DFT results

compound & space group & case & theory & remark & result & expt. \\
\hline
BaPd2Ge2 & I4/mmm & wavelength: 633, thickness: 10 & PBE & - & chroma C* 20; share of sunlight that a flat surface absorbs 44 %; share of daylight that a film 10 nm thick passes 41 %; width of the hyperbolic range of photon energy 0.00 eV & - \\
Na2Lu2B2TeO10 & P21/c & - & r2SCAN & - & magnetic moment 0.00 μB per atom & - \\
ordered Mg$_{0.8}$Zn$_{0.2}$PtGe & I$\bar{4}$ & - & r2SCAN, for the best-conducting or the mean polarisation & above a zero of ε1 at 2.86 eV that is too damped to count & energy of the lowest plasmon for the best-conducting or the mean polarisation 17.18 eV & - \\
magnesium titanium nitride MgTiN$_{2}$ & Pmmn & - & r2SCAN & - & formation energy -1.53 eV per atom & - \\
rubidium copper rhodium chloride Rb$_{2}$CuRhCl$_{6}$ & P$\bar{3}$m1 & - & r2SCAN+rVV10 & - & formation energy -1.45 eV per atom & - \\
RaAsS3 & C2/m & - & G0W0 with spin-orbit coupling & - & computed band gap 3.18 eV & - \\
lead thorium oxide Pb$_{2}$ThO$_{4}$ & I4/mmm & - & HSE06 & - & computed band gap 2.65 eV & - \\
potassium thallium fluoride K$_{3}$TlF$_{4}$ & Pm$\bar{3}$m & - & LDA & - & computed least direct gap 3.79 eV & - \\
calcium diantimonide (CaSb$_{2}$) & P2$_{1}$/m & - & anisotropic Eliashberg theory in PBEsol & - & superconducting temperature by anisotropic Eliashberg theory 1.8 K & superconducting temperature 1.52 K (by heat capacity, on a single crystal) \\
Tc2Ir3Pt & Amm2 & - & r2SCAN & - & magnetic moment 0.00 μB per atom & - \\
barium germanide BaGe$_{3}$ & P6$_{3}$/mmc & - & PBEsol & - & formation energy -0.44 eV per atom & - \\
zirconium arsenide Zr$_{3}$As & I$\bar{4}$ & - & r2SCAN & - & formation energy -0.82 eV per atom & - \\
full-Heusler Fe$_{2}$TiSn & - & - & r2SCAN & - & formation energy -0.12 eV per atom & - \\
intermetallic La$_{5}$Pt$_{3}$Al$_{2}$ & I2$_{1}$3 & - & a learned potential, quasi-harmonic to first order, on a structure that the potential relaxed and DFT didn't & - & thermal expansion along c at 300 K by a learned potential 10.1 10⁻⁶/K & - \\
Zn$_{2}$NCl & I$\bar{4}$2d & - & r2SCAN+rVV10 & - & density 4.62 g/cm³; energy above competing phases 11 meV/atom; cohesive energy 3.03 eV/atom & - \\
Sr$_{4}$SiAs$_{4}$ & I$\bar{4}$2m & start: r²SCAN & G0W0 from r2SCAN & - & least direct gap by G0W0 from r2SCAN 1.78 eV; excess of the least direct gap over the band gap by G0W0 from r2SCAN 0.10 eV & - \\
CsAgBr2 & Cmcm & - & r2SCAN, of the electrons alone, at long wavelengths & - & birefringence 0.037; refractive index 1.865 & - \\
SrRu4Sb12 & Im-3 & - & r2SCAN & - & density 7.92 g/cm³; energy above competing phases -17 meV/atom; cohesive energy 3.75 eV/atom; states at Fermi level 0.43 per eV per atom & - \\
indium(I) chloride (InCl) & Fm$\bar{3}$m & - & r2SCAN+rVV10 & - & density 3.96 g/cm³; energy above competing phases 96 meV/atom; cohesive energy 2.89 eV/atom & InCl (P213): density 4.19 g/cm³ (yellow form), cohesive energy 2.95 eV per atom \\
HfNCl & R-3m & - & HSE06+D3 & - & computed least direct gap 3.65 eV; density 7.66 g/cm³; energy above competing phases -141 meV/atom & smallest direct gap 4.0 eV (powder, optical spectroscopy) \\
niobium dioxyfluoride (NbO$_{2}$F) & Cc & - & r2SCAN+rVV10 & - & highest vibration at Γ, without the longitudinal shift 986 cm⁻¹; strongest Raman line between 120 and 400 cm⁻¹ 122 cm⁻¹; scattering efficiency of the strongest Raman line between 120 and 400 cm⁻¹ 906.6 10⁻⁹ per cm and steradian; scattering efficiency of all the Raman lines between 120 and 400 cm⁻¹, longitudinal ones aside 3532.6 10⁻⁹ per cm and steradian; share of the strongest Raman line between 120 and 400 cm⁻¹ in the spectrum's area 12 % & - \\
Heusler YPd2Pb & Fm-3m & - & r2SCAN & - & volume 20.0 Å³ per atom & volume 19.46 Å³/atom (diffraction) \\
intermetallic ScPdIn & P$\bar{6}$2m & - & anisotropic Eliashberg theory in r2SCAN & - & superconducting temperature by anisotropic Eliashberg theory in r2SCAN 0.5 K & - \\
1T-TiSeS & - & - & HSE06 with spin-orbit coupling & - & computed band gap 0.00 eV & - \\
yttrium zinc hydride Y$_{2}$ZnH$_{2}$ & I4/mmm & - & phonons alone in PBEsol, at 300 K & - & mean free path of electrons at 300 K 6.7 nm & - \\
lead fluoroberyllate (PbBeF$_{4}$) & I4$_{1}$/a & temperature: 300 & Boltzmann equation in PBEsol & - & mean lattice thermal conductivity at 300 K by the Boltzmann equation in PBEsol 1.30 W/(m K); lattice thermal conductivity in its worst direction at 300 K by the Boltzmann equation in PBEsol 1.05 W/(m K); ratio of the best direction's lattice thermal conductivity to the worst's at 300 K by the Boltzmann equation in PBEsol 1.36; mean width of the phonons, as a share of their frequency, at 300 K by the Boltzmann equation in PBEsol 6.1 %; share of the lattice thermal conductivity that is tunnelling between modes at 300 K by the Boltzmann equation in PBEsol 28 % & - \\
potassium gold phosphide K$_{5}$AuP$_{2}$ & P6$_{3}$/mmc & - & r2SCAN+rVV10 & - & magnetic moment 0.00 μB per atom & - \\
potassium silver selenide KAg$_{5}$Se & Cmcm & - & r2SCAN+rVV10 & - & magnetic moment 0.00 μB per atom & - \\
sodium barium phosphide Na$_{4}$BaP$_{2}$ & R$\bar{3}$m & - & r2SCAN+rVV10 & - & computed Kane energy of the transition across the least direct gap 6.91 eV; computed height of the onset of absorption above the band gap 0.06 eV & - \\
intermetallic Zr$_{2}$CoCu & Fm$\bar{3}$m & - & r2SCAN & - & share of sunlight that a flat surface absorbs 45 %; plasmonic quality −ε1/ε2 at 633 nm 0.04; reflectance at 633 nm 49 %; share of daylight that a film 10 nm thick passes 34 % & - \\
RbLa(CN2)2 & R-3m & - & HSE06 & - & computed band gap 4.20 eV & - \\
intermetallic ZrReRuAl & F$\bar{4}$3m & - & r2SCAN+rVV10 & - & volume 15.6 Å³ per atom & - \\